Calculations on tetragonal platinum(II) sulfide (biaxially strained by +1.5% in the (001) plane) with rSCAN yield a volume of 19.0 Å³ per atom. In experiments on unstrained PtS (P42/mmc), the volume is 18.36 Å³/atom (diffraction).
With SG4, we obtain for Na2InGaTe4 (space group Fmm2, no. 42) a volume of 35.7 Å³ per atom.
With HSE06, we obtain for delafossite CuAlO2 (space group R-3m) (+2% uniaxial strain along [0001]) a volume of 10.1 Å³ per atom. In experiments on unstrained CuAlO2 (R-3m), the volume is 10.04 Å³/atom (diffraction).
With BEEF-vdW, we obtain for In5Al3P4Sb4 (space group R3m, no. 160) a volume of 29.3 Å³ per atom.
Calculations on Tl4Ga4Se7Te (space group P3m1, no. 156) with r2SCAN+D3(BJ) yield a volume of 28.2 Å³ per atom.
Calculations on RbMg4Sb3 (space group P4/mmm) (-1% uniaxial strain along [001]) with AM05 yield a volume of 30.9 Å³ per atom.
Calculations on LaAuO3 (space group Pm-3m, no. 221) with SevenNet-l3i5 (machine-learned potential) yield a volume of 14.4 Å³ per atom. Experimentally, LaAuO3 (Pbcm) has a volume of 15.02 Å³/atom (diffraction).
Calculations on Rh5InAl4 (space group P4/mmm, no. 123) with r2SCAN yield a volume of 13.9 Å³ per atom.
With MACE-MPA-0 (machine-learned potential), we obtain for Ba3Bi2N7 (space group I4/mmm, no. 139) a volume of 18.8 Å³ per atom.
Calculations on ZrTa7C4 (space group Pm) with r2SCAN yield a volume of 14.2 Å³ per atom.
With HSE06, we obtain for URh2Si2 (space group I4/mmm, no. 139) a volume of 16.2 Å³ per atom. In experiments on URh2Si2 (I4/mmm), the volume is 16.08 Å³/atom (diffraction).
With HSE06, we obtain for Al2InAs3 (space group Cmc2_1, no. 36) (+0.75% axial strain in the [001] direction) a volume of 24.7 Å³ per atom.